Computed values

Compound, Symmetry, Case, Method, Remark, Result, experimental value
orthorhombic HfGe, Immm, -, r2SCAN meta-GGA, -, incompressibility 110 GPa, -
Bi2MoO6, C2/m, -, G0W0@r2SCAN, -, calculated G₀W₀ quasiparticle band gap 2.66 eV, "Bi2MoO6 (orthorhombic Aurivillius, Pca21): band gap = 2.54 eV (powder, UV-vis diffuse reflectance)"
SrHfO3, Pnma, "ion: Cu, by: interstitial, directions: 1", "HSE06 (on a learned potential's structures, which DFT didn't relax again where its forces were small, with any size correction from that potential's own relaxations, and in HSE06's lattice)", here with no correction for the supercell's size, HSE06 migration barrier of interstitial Cu along the lowest-energy path 0.888 eV, -
AuSiP, R3m, "(11-20) surface, atoms: as cut", r2SCAN+rVV10, -, semi-local DFT ionization potential (IP) 5.85 eV; electron affinity (semilocal DFT) 4.80 eV, -
cubic MoPt₃, Pm3̄m, -, r2SCAN meta-GGA, -, incompressibility 268 GPa, -
TaBe3, R-3m, -, r2SCAN meta-GGA, -, average volume per atom 10.4 Å3/atom, -
orthorhombic Li₄Sc₂O₅, Cmmm, -, HSE06 hybrid DFT, -, calculated energy gap 5.10 eV, -
Th2Ir4Ga3, Cmce, -, r2SCAN meta-GGA, -, average volume per atom 18.1 Å3/atom, -
In28Ga3SbO48, P-1, -, r2SCAN meta-GGA, -, ΔE_f -1.83 eV per atom, -
cubic Ga₇AlSb₈(110) surface, F4̄3m, -, r2SCAN+rVV10, -, surface energy 0.70 J/m², -
monoclinic NiPdTe, P2₁/m, without spin polarization, r2SCAN meta-GGA, -, average volume per atom 16.7 Å3/atom, -
orthorhombic Ba₅Ga₆O₁₄, Cmc2₁, point defect Siᵢ, r2SCAN meta-GGA, with the framework broken, interstitial silicon binding energy -0.99 eV, -
orthorhombic KSO₂Br, Pmmn, -, "r2SCAN+rVV10, harmonic", -, "softest optical mode frequency at the Γ point (r2SCAN, negative for an unstable mode) -21 cm^-1; highest Γ-point phonon frequency without LO-TO splitting (r2SCAN) 1208 cm^-1; softest cell-doubling zone-boundary phonon in r2SCAN (imaginary frequencies given as negative) -18 cm^-1; r²SCAN minimum phonon frequency (negative if imaginary, otherwise set to 0) -21 cm^-1; r²SCAN maximum phonon frequency ω_max 1229 cm^-1", -
L12 TiPt₃(111) surface, -, -, "RPA, on RPBE's structures", -, RPA adsorption energy of H -0.48 eV; RPA adsorption energy of CO -1.15 eV; adsorption energy difference (H minus CO) in the random phase approximation 0.67 eV, -
orthorhombic Pr₃Ni₂Sn₇, Cmmm, -, r2SCAN meta-GGA, another defect is cheaper, formation energy of the most stable exchange antisite pair 1.59 eV, -
orthorhombic Fe₅Co₆Si, Immm, -, r2SCAN meta-GGA, -, average volume per atom 11.3 Å3/atom, -
monoclinic CuInTeS, Cc, -, HSE06 hybrid DFT, -, calculated energy gap 1.05 eV, -
monoclinic K₂Bi₈Se₁₃, C2/m, -, r2SCAN+rVV10, -, shear modulus G 18 GPa; elastic modulus (E) 46 GPa, -
monoclinic Ba₂CdBr₆, P2₁/c, -, r2SCAN meta-GGA, -, average volume per atom 33.9 Å3/atom, -
IrZnIn, Pmmm, (001) surface, r2SCAN meta-GGA, -, electron work function 4.25 eV, -
orthorhombic iridium(IV) sulfide (IrS₂), Pnma, -, G0W0@r2SCAN (with r2SCAN's spin-orbit coupling added), -, calculated E_g^dir (G0W0+SOC) 1.09 eV; calculated energy difference between the lowest direct and fundamental quasiparticle gaps (G₀W₀ including spin–orbit coupling) 0.10 eV, -
monoclinic Hf₅ZrN₃(001) surface, C2/m, -, RPBE, -, RPBE ΔE_ads(*H) -1.14 eV, -
MoNiP2, P63/mmc, "(10-10) surface, no spin", r2SCAN meta-GGA, -, surface energy 1.80 J/m², -
TiIr31, Pm-3m, no spin, r2SCAN meta-GGA, -, calculated energy gap 0.00 eV, -